{"compound": "Al6As7B", "space_group": "R3m", "method": "MACE-MPA-0 (machine-learned potential)", "elastic constant C44 [GPa]": 29.81, "Poisson's ratio (Hill average)": 0.319, "Vickers hardness (empirical estimate) [GPa]": 5.158, "longitudinal speed of sound in a polycrystal [km/s]": 5.878, "transverse speed of sound in a polycrystal [km/s]": 3.028, "elastic Debye temperature [K]": 359.2}
{"compound": "Al4Co2RhRu", "space_group": "I4/mmm", "method": "BEEF-vdW", "density of states within about 0.2 eV of the Fermi level [states/eV per atom]": 0.297, "shear modulus (Hill average) [GPa]": 117.9, "Young's modulus (Hill average) [GPa]": 291.6, "elastic constant C11 [GPa]": 344.4, "elastic constant C12 [GPa]": 93.59, "elastic constant C13 [GPa]": 113.7}
{"compound": "MoO4P", "space_group": "Cmcm", "system": "pressurized to 15 GPa", "method": "r2SCAN", "remark": "not the ground state", "lattice constant a [Å]": 5.210, "lattice constant b [Å]": 7.293, "lattice constant c [Å]": 6.549, "density [g/cm³]": 5.096, "mean distance to the nearest neighbour [Å]": 1.610}
{"compound": "BeHg2Te3", "space_group": "I4/mmm", "method": "PBEsol", "lowest optical phonon at the zone centre (negative if imaginary) [cm⁻¹]": -265.7}
{"compound": "PdSc2Zr", "space_group": "P4/mmm", "system": "-1% isotropic strain within the (001) plane", "method": "LDA", "mean Fermi velocity [10⁵ m/s]": 2.882}
{"compound": "HKO3S", "space_group": "P-1", "system": "in the KHSeO3 lattice", "method": "HSE06", "calculated smallest direct gap [eV]": 6.527}
{"compound": "NbSe2", "space_group": "Pa-3", "method": "rev-vdW-DF2", "bulk modulus [GPa]": 103, "experiment": "NbSe2 (P63/mmc): bulk modulus 41 GPa"}
{"compound": "RaBi2O6", "space_group": "P-31m", "method": "PBEsol", "remark": "doubtful", "hole mass (harmonic mean over directions) [m_e]": 1.878}
{"compound": "AlGa4InN6", "space_group": "Cmmm", "system": "uniaxial [001] strain of +1.6%", "method": "GFN1-xTB (tight binding)", "volume [Å³/atom]": 11.5}
{"compound": "Ir4AgGa3", "space_group": "P4/mmm", "method": "PET-MAD-S 1.6 (machine-learned potential)", "shear modulus (Hill average) [GPa]": 72.24, "Young's modulus (Hill average) [GPa]": 194.2, "elastic constant C11 [GPa]": 307.2, "elastic constant C12 [GPa]": 154.0, "elastic constant C13 [GPa]": 169.5, "elastic constant C33 [GPa]": 266.5}
{"compound": "Mo2ReSSe5", "space_group": "Cm", "system": "at 4 GPa", "method": "rev-vdW-DF2", "volume [Å³/atom]": 18.5}
{"compound": "Ag2BaS3SeSi", "space_group": "Cmm2", "method": "r2SCAN", "mean electron effective mass [m_e]": 0.24}
{"compound": "TiNb2Ru4Al", "space_group": "R-3m", "system": "R-3m order with 50% unlike pairs", "method": "PBEsol", "volume [Å³/atom]": 14.6}
{"compound": "Al2Y3Zn4", "space_group": "C2/m", "method": "r2SCAN", "volume [Å³/atom]": 20.4}
{"compound": "C2CuGaMn4", "space_group": "P-6m2", "method": "PBEsol", "volume [Å³/atom]": 10.5}
{"compound": "Ni3Te4", "space_group": "C2/m", "system": "pressurized to 4.5 GPa", "method": "r2SCAN", "lattice constant a [Å]": 12.39, "lattice constant b [Å]": 3.909, "lattice constant c [Å]": 6.625, "density [g/cm³]": 8.404, "mean distance to the nearest neighbour [Å]": 2.568, "mean distance from the Ni site to its first shell of neighbours [Å]": 2.778}
{"compound": "MnRh2Y", "space_group": "Pmmm", "method": "PBEsol", "formation energy [eV/atom]": -0.39}
{"compound": "Ge2Ru4Si2TiZr2", "space_group": "Immm", "method": "r2SCAN-L", "density of states within about 0.4 eV of the Fermi level [states/eV per atom]": 0.664}
{"compound": "Ga2Hf6Ni", "space_group": "P-62m", "system": "-1.5% [0001] uniaxial strain, lateral dimensions fixed", "method": "PBEsol+DMFT", "largest lasting moment of a d shell in the paramagnet [μB]": 0.000, "largest instantaneous moment of a d shell [μB]": 1.066, "mass enhancement of the quasiparticles": 1.012}
{"compound": "Ba3Nb2O9Sr", "space_group": "P-3m1", "system": "uniaxial [11-20] strain of +2.4%", "method": "MACE-MPA-0 (machine-learned potential)", "volume [Å³/atom]": 16.5, "experiment": "unstrained Ba3Nb2O9Sr (P63/mmc): volume 16.33 Å³/atom (diffraction)"}
{"compound": "Mg2AgAlS4", "space_group": "Ama2", "method": "r2SCAN", "mean electron effective mass [m_e]": 0.26}
{"compound": "Cd3Se2Sn2Te3", "space_group": "Imm2", "method": "PET-OMAD-S (machine-learned potential)", "lowest optical phonon at the zone centre (negative if imaginary) [cm⁻¹]": -29.93}
{"compound": "CaCrRh2", "space_group": "P4/mmm", "system": "at 12 GPa", "method": "OFR2", "net magnetic moment [μB/atom]": 0.55}
{"compound": "BaCaN4", "space_group": "C2", "system": "+3% shear, axes [001] and [010]", "method": "r2SCAN", "density of states within about 0.2 eV of the Fermi level [states/eV per atom]": 0.444, "energy relative to the unstrained cell [meV/atom]": 1.626, "shear stress [GPa]": 1.091}